compound & space group & system & lab value & method & BSE refractive index at 589 nm \\
\hline
rhombohedral LaAlO3 & R-3c & +1.6% uniaxial strain along [0001] & unstrained LaAlO3 (R-3c): refractive index = 2 (at 1240 nm, spectroscopic ellipsometry) & HSE06+BSE & 2.154 \\